| Formula | Space group | System | lab value | Functional | Remark | Result |
|---|---|---|---|---|---|---|
| tetragonal Mn₂NiPd | No. 123 | - | - | PBE | - | mean atomic volume 13.3 Å3/atom |
| trigonal TaCrAlC | No. 164 | at p = 10 GPa | - | r2SCAN | - | a-axis length 2.937 Å; unit-cell parameter c 12.99 Å; calculated density 9.306 g cm⁻³; mean nearest-neighbour distance 2.188 Å; d_min(Ta–first shell) 2.136 Å; largest Ta–ligand distance in the first coordination shell 2.136 Å |
| In5PAs2Sb2 | Imm2 | - | - | PBE | - | largest Sb–ligand distance in the first coordination shell 2.861 Å |
| rhombohedral MgNiO₂ | No. 166 | - | - | PBEsol+U | doubtful: it includes the strain energy of another functional's geometry | relative energy E_rel (reference: P3m1 ordering) -11.92 meV per atom |
| tetragonal silver monoxide | No. 131 | - | - | PBEsol | without LO-TO splitting | ω_max(Γ) 482 cm^-1 |
| wurtzite AlAs | P63mc | - | AlAs (F-43m): shear modulus 44 GPa, Young's modulus 116 GPa | LDA | - | arithmetic mean of the Voigt and Reuss shear moduli 39.79 GPa; Hill Young's modulus EH 101.5 GPa; elastic stiffness constant C11 134.3 GPa; elastic stiffness constant C12 52.84 GPa; elastic stiffness constant C13 37.87 GPa |
| MnPdCoCu5 | Pmm2 | - | - | PET-OMat-S (machine-learned potential) | - | mean atomic volume 12.4 Å3/atom |
| tetragonal W₃MoO₁₂ | No. 107 | +1% isotropic strain within the (001) plane | - | GLLB-SC | - | calculated Eg^dir 1.780 eV |
| trigonal CoCu₂ | No. 164 | - | - | PBE | - | density of electronic states g(E) within roughly 0.2 eV on either side of the Fermi level 0.793 states/eV per atom; average electron speed at the Fermi level 3.918 10⁵ m/s; spin polarization near the Fermi level -59.34 %; maximum spin magnetic moment on a single atom 1.694 μB |
| trirutile ferrous tantalate | - | - | volume 11.52 Å³/atom (diffraction) | PET-OMat-S (machine-learned potential) | - | mean atomic volume 12.0 Å3/atom |
| orthorhombic WTi | No. 74 | in the WMo lattice | - | r2SCAN | - | density of electronic states g(E) within roughly 0.2 eV on either side of the Fermi level 1.083 states/eV per atom; average electron speed at the Fermi level 3.612 10⁵ m/s |
| NaAlSi | P4/nmm | - | - | LDA | - | density of electronic states g(E) within roughly 0.2 eV on either side of the Fermi level 0.142 states/eV per atom |
| tetragonal trititanium aluminide | No. 139 | - | Ti3Al (P63/mmc): volume 16.72 Å³/atom (300 K, diffraction) | PBEsol | - | mean atomic volume 16.2 Å3/atom |
| monoclinic zirconium titanate | No. 7 | - | ZrTiO4 (alloy, Pbcn): band gap 3.65 eV (diffuse reflectance at room temperature) | HSE06 | - | calculated Eg 4.48 eV |
| ilmenite-type zinc tin trioxide | No. 148 | - | - | LDA | - | hole effective mass (harmonic mean over directions) 2.715 m_e |
| ScBiSe₂Te | - | two-dimensional (2D) nanosheet | - | LDA | doubtful | E_vac − E_CBM 4.97 eV |
| monoclinic GeSiCSn | No. 8 | +1.5% isotropic strain within the (001) plane | - | PBEsol | - | mean atomic volume 18.3 Å3/atom |
| monoclinic CuCo₂GaO₄ | No. 12 | +2.4% isotropic strain within the (100) plane | - | PET-MAD-S 1.6 (machine-learned potential) | - | mean atomic volume 10.4 Å3/atom |
| orthorhombic CSi₂ | No. 74 | at p = 3 GPa | - | PBEsol | - | mean atomic volume 11.9 Å3/atom |
| orthorhombic Nb₃Mo₃PtAl | No. 25 | -2.25% isotropic strain within the (100) plane | - | PBEsol | - | density of electronic states g(E) within roughly 0.2 eV on either side of the Fermi level 1.107 states/eV per atom; energy difference ΔE with respect to the unstrained lattice 25.93 meV per atom; average in-plane normal stress (+ tensile, − compressive) -11.53 GPa |
| hexagonal molybdenum mononitride | No. 189 | - | MoN (phase not stated): density 9180 kg/m³ | PBE | - | calculated density 8.398 g cm⁻³; mean nearest-neighbour distance 2.035 Å; a-axis length 5.143 Å; unit-cell parameter c 2.847 Å; average distance from the Mo site to its first coordination shell 2.108 Å |
| monoclinic Mn₂AlSb | No. 4 | ε_biax = +1.6% in the (100) plane, all other strains zero | - | PBE | - | density of electronic states g(E) within roughly 0.2 eV on either side of the Fermi level 0.575 states/eV per atom; spin polarization near the Fermi level -31.23 %; maximum spin magnetic moment on a single atom 2.453 μB; energy difference ΔE with respect to the unstrained lattice 6.117 meV per atom; average in-plane normal stress (+ tensile, − compressive) 3.688 GPa |
| hexagonal Co₂AgCu | No. 187 | - | - | SCAN | - | density of electronic states g(E) within roughly 0.2 eV on either side of the Fermi level 0.495 states/eV per atom; average electron speed at the Fermi level 5.378 10⁵ m/s; spin polarization near the Fermi level -43.10 %; maximum spin magnetic moment on a single atom 1.964 μB |
| hexagonal HfZr | No. 187 | - | - | PET-OMAD-S (machine-learned potential) | without LO-TO splitting | ω_max(Γ) 142 cm^-1 |
| hexagonal Pd₄GeSi | No. 187 | - | - | r2SCAN | - | formation enthalpy -0.42 eV atom⁻¹ |
| rhombohedral Rb₂Mn₃ZrF₁₂ | No. 166 | - | - | PBE+U | - | maximum spin magnetic moment on a single atom 4.670 μB |
| gamma'-MoC | P63/mmc | - | - | PBEsol | - | mean atomic volume 10.2 Å3/atom |
| ilmenite-type magnesium metastannate | - | uniaxially strained by +1.5% along [0001] | - | rigid-ion Morse (force field) | - | mean atomic volume 11.6 Å3/atom |
| wurtzite SiGe | P63mc | - | Si0.5Ge0.5 (alloy, amorphous): optical gap 1.45 eV (film, hydrogenated a-Si,Ge:H, about 50 at.% Ge, glow discharge, Tauc plot) | PBE0 | - | calculated Eg 1.73 eV |
| tetragonal Ba₃TiO₅ | No. 140 | -1% isotropic strain within the (110) plane | - | PET-OMAD-S+D3(BJ) (machine-learned potential) | - | energy difference ΔE with respect to the unstrained lattice 1.471 meV per atom; average in-plane normal stress (+ tensile, − compressive) -1.453 GPa |
| monoclinic PtCu₃Sn₄ | No. 10 | +2% isotropic strain within the (010) plane | - | PBE | - | a-axis length 5.324 Å; b-axis length 4.121 Å; unit-cell parameter c 7.335 Å; calculated density 8.880 g cm⁻³; mean nearest-neighbour distance 2.697 Å; d_min(Sn–first shell) 2.728 Å |
| hexagonal tin monocarbide | No. 186 | - | - | PBEsol | - | calculated density 6.813 g cm⁻³; mean nearest-neighbour distance 2.178 Å; a-axis length 3.557 Å; unit-cell parameter c 17.44 Å; average nearest-neighbor distance at the 4-coordinate Sn site 2.179 Å |